Computed values

Task: estimate the PET-OMat-S (machine-learned potential) result for orthorhombic Cr2NbSi in No. 40.
Answer: V/N 13.4 Å³ per atom

Q: What does r²SCAN give for tetragonal CoSc4 in No. 87 (biaxially strained by +0.5% in the (100) plane) (remark: without LO-TO splitting)?
A: The highest Γ-point phonon frequency is 234 1/cm.

Q: What does r²SCAN give for orthorhombic Co4Pd in No. 71?
A: The net magnetic moment μ is 1.58 μB per atom.

Q: What does PET-MAD-S 1.6 (machine-learned potential) give for monoclinic ordered Ta0.5Nb0.5Pt in No. 12 (biaxially strained by +2.4% in the (001) plane)?
A: The lowest zone-center optical phonon frequency (negative if imaginary) is 67.54 1/cm.

Q: What does HSE06+BSE give for beta-SrBr2 in Fm-3m?
A: The 589 nm refractive index with excitonic contributions included is 2.005.

Q: What does PBEsol give for Ta5Rh in Cmmm?
A: The V/N is 16.8 Å³ per atom.

Task: estimate the SG4 result for PtAlSi in F-43m (remark: without LO-TO splitting).
Answer: highest Γ-point phonon frequency 303 1/cm

Task: estimate the MACE-MPA-0+D3(BJ) (machine-learned potential) result for Ba2LuTaO6 in Fm-3m.
Answer: E_form -3.46 eV/atom

Q: What does r²SCAN give for tetragonal AlCuNi2 in No. 119?
A: The unit cell dimension a is 3.569 angstrom, the unit-cell edge length c is 7.097 angstrom, the volumetric mass density is 7.637 g cm⁻³ and the ⟨d_NN⟩ is 2.517 angstrom.

Task: estimate the HSE06 result for B4PAsSb2 in Pmm2 (at 6 GPa).
Answer: computed energy band gap 0.84 eV

Q: What does r²SCAN give for monoclinic As3Nb3PSb2Ta3 in No. 5?
A: The V/N is 18.5 Å³ per atom.

Task: estimate the HSE06 result for orthorhombic GeNbSiTa in No. 25.
Answer: E_form -0.32 eV/atom

Q: What does PBEsol give for tetragonal HfInZnZr in No. 99?
A: The V/N is 19.2 Å³ per atom.

Q: What does rVV10 give for tetragonal Cu2O4Zn in No. 141?
A: The computed energy band gap is 0.36 eV.

Task: estimate the PBEsol result for tetragonal CaK2O7Ta2 in No. 139 (remark: doubtful).
Answer: orientationally averaged effective hole mass (harmonic average) 1.925 m₀

Task: estimate the rMS-RPBEl result for trigonal MoNbW4 in No. 156.
Answer: V/N 16.1 Å³ per atom

Q: What does r²SCAN give for rhombohedral MgRh in No. 166?
A: The K_0 is 130 GPa.

Task: estimate the r²SCAN result for CaZrN2 in R-3m (at 4.5 GPa).
Answer: unit cell dimension a 3.288 angstrom, unit-cell edge length c 16.67 angstrom, volumetric mass density 5.084 g cm⁻³, ⟨d_NN⟩ 2.301 angstrom, distance from calcium to the closest atom in its first coordination shell 2.470 angstrom and longest Ca–neighbour distance in the first coordination sphere 2.470 angstrom

Task: estimate the MACE-MPA-0 (machine-learned potential) result for orthorhombic N3NbZr2 in No. 71.
Answer: V/N 11.8 Å³ per atom

Task: estimate the HISS+SOC result for CsPbBr3 in Cmcm (+2.4% biaxial strain in the (010) plane).
Answer: computed smallest direct gap 3.057 eV

Task: estimate the vdW-DF-cx result for CaRu2Zn2B in P4/mmm.
Answer: D(E) averaged from about 0.2 eV below to about 0.2 eV above E_F 0.670 states/eV per atom

Q: What does PBEsol give for orthorhombic InN3ScY in No. 44?
A: The K_0 is 182 GPa.

Task: estimate the HSE06 result for MgZn2O3 in I-4m2 (-1.5% biaxial strain in the (110) plane).
Answer: computed smallest direct gap 3.161 eV
In experiments on MgZn2O3 (alloy, P63mc), the band gap is 3.99 eV (film, optical transmission).

Q: What does EAM (force field) give for tetragonal Co2Ti3W in No. 123?
A: The V/N is 15.2 Å³ per atom.